DFT results

Task: estimate the DFT (LDA) result for a neutral v(Al) center (site 2 of 7) in Al₇AsSb₆ (space group R3m) (supercell size: 42 atoms).
Answer: max. atomic spin moment ms 0.363 Bohr magnetons

Task: estimate the DFT (r2SCAN) result for a neutral v(F) center (site 3 of 4) in LuSc₂F₉ (space group Cmmm) (supercell size: 24 atoms, reference: pure elements).
Answer: formation enthalpy 6.80 eV

Q: What does DFT (PBE) give for a neutral v(Zn) center (site 2 of 6) in Zn₆S₅Se (space group P3m1) (supercell size: 36 atoms) (remark: doubtful: the moment doesn't fit the electron count, so bands are partly filled on this k-mesh)?
A: The total spin moment ms of the cell is 0.541 Bohr magnetons and the max. atomic spin moment ms is 0.065 Bohr magnetons.

Q: What does DFT (PBEsol) give for BiSbP₂O₁₀ (space group P1̄)?
A: The average volume per atom is 13.5 A^3/atom.

Task: estimate the DFT (PBEsol) result for a Cu(Ni) center in FeNiB₂ (space group Amm2) (1 out of 6).
Answer: electronic DOS in a window of about ±0.4 eV centered on the Fermi energy 0.432 states/eV per atom, near-EF spin polarization -10.63 %, total spin moment ms of the cell 7.508 Bohr magnetons and max. atomic spin moment ms 1.301 Bohr magnetons

Q: What does DFT (LDA) give for Nb₂SnWS₄Se₄ (space group Pmm2) (remark: doubtful: it includes the strain energy of another functional's geometry)?
A: The ΔE_mix vs. Pmm2 NbWS₂Se₂ and Pmm2 NbSnS₂Se₂ is 86.28 meV atom⁻¹.

Task: estimate the DFT (PBEsol) result for InGa3C6N12 (space group R3).
Answer: formation energy from the elements -0.02 eV per atom

Q: What does MEAM (force field) give for the (1 1 0) surface of MnCo₃ (space group P4/mmm) (slab thickness = 3.9 Å)?
A: The surface formation energy is 1.72 J/m².

Q: What does DFT (r2SCAN) give for a neutral Li(As) center in LiMnAs (space group P4/nmm) (supercell size: 24 atoms) (remark: doubtful)?
A: The electronic DOS in a window of about ±0.4 eV centered on the Fermi energy is 0.172 states/eV per atom.

Task: estimate the DFT (r2SCAN) result for the (0 0 1) surface of Ta₃Ge₅Si (space group C2) (slab thickness = 20.1 Å).
Answer: work function φ 4.40 eV

Task: estimate the MACE-MPA-0 (machine-learned potential) result for NiIr (space group P4/mmm) (remark: doubtful: the cell and its end members may not have kept one structure).
Answer: mixing energy relative to Ir and Ni in the Fm3̄m structure 62.43 meV atom⁻¹

Measurements on InAs (P63mc) find a = 4.274 Å (wurtzite). Measurements on InAs (F-43m) find a density of 5.68 g/cm³ (300 K).
Task: estimate the DFT (PBEsol) result for wurtzite InAs (space group P63mc).
Answer: unit-cell parameter a 4.300 Å, c 7.061 Å, density 5.574 g/cm3, mean nearest-neighbor separation 2.636 Å and average bond length from In to its 4 closest atoms 2.638 Å

Q: What does PBEsol+D3 give for the (1 1 0) surface of cubic lithium iodide (slab thickness = 17.0 Å)?
A: The surface formation energy is 0.45 J/m².

Q: What does DFT (LDA) give for O substituting for C in Hf4C3N (space group Pm-3m) (1 in 12)?
A: The electronic DOS in a window of about ±0.4 eV centered on the Fermi energy is 0.180 states/eV per atom.

Q: What does DFT (PBEsol) give for a Ti(Ta) center (site 1 of 3) in TaNbC₂ (space group P3m1) (1 out of 12)?
A: The substitution energy E_sub is -0.79 eV.

Task: estimate the DFT (PBEsol) result for the (1 0 0) surface of orthorhombic Ag₃Sn (slab thickness = 4.8 Å).
Answer: work function φ 4.42 eV

Q: What does PET-MAD-S 1.6 (machine-learned potential) give for Na₂Li (space group P3̄m1)?
A: The formation energy from the elements is 0.04 eV per atom.

Task: estimate the DFT (PBE) result for a neutral v(Cl) center in rubidium nickel chloride (RbNiCl₃) (space group P6₃/mmc) (supercell size: 30 atoms).
Answer: total spin moment ms of the cell 11 Bohr magnetons and max. atomic spin moment ms 1.456 Bohr magnetons

In the lab, Nb3Pt (Pm-3n) shows a volume of 17.13 Å³/atom (diffraction).
Q: What does DFT (PBE) give for Cr3Si-type Nb₃Pt?
A: The average volume per atom is 17.4 A^3/atom.

Task: estimate the WC result for the (1 0 0) surface of CoCuGe₂ (space group Pmn2₁) (slab thickness = 8.7 Å).
Answer: electronic DOS in a window of about ±0.2 eV centered on the Fermi energy 0.589 states/eV per atom

Task: estimate the DFT (r2SCAN) result for Si₇P (space group R3̄m) (two solute atoms far from each other) (remark: doubtful: it includes the strain energy of another functional's geometry).
Answer: pairwise interaction energy ΔE_int (positive = repulsive) 0.041 eV

Q: What does DFT (LDA) give for the (001) surface of Sr2CuO4 (space group I4/mmm) (6.0 Å film) (remark: doubtful)?
A: The surface formation energy is 0.72 J/m².

Experiment gives ZrAs2 (Pnma) a = 6.796, b = 3.685, c = 9.021 Å (single crystal, 170 K, single-crystal X-ray diffraction, on the paper's own axes).
Q: What does DFT (r2SCAN) give for zirconium diarsenide (ZrAs₂) (space group Pnma)?
A: The unit-cell parameter a is 6.837 Å, the b-axis lattice constant is 3.709 Å and the c is 9.092 Å.

Q: What does DFT (PBE) give for a N(O) center (next to 1 Ge and 2 Si) in GeSiO₄ (space group Pmn2₁) (doped with 12.5% nitrogen)?
A: The total spin moment ms of the cell is 1 Bohr magnetons and the max. atomic spin moment ms is 0.549 Bohr magnetons.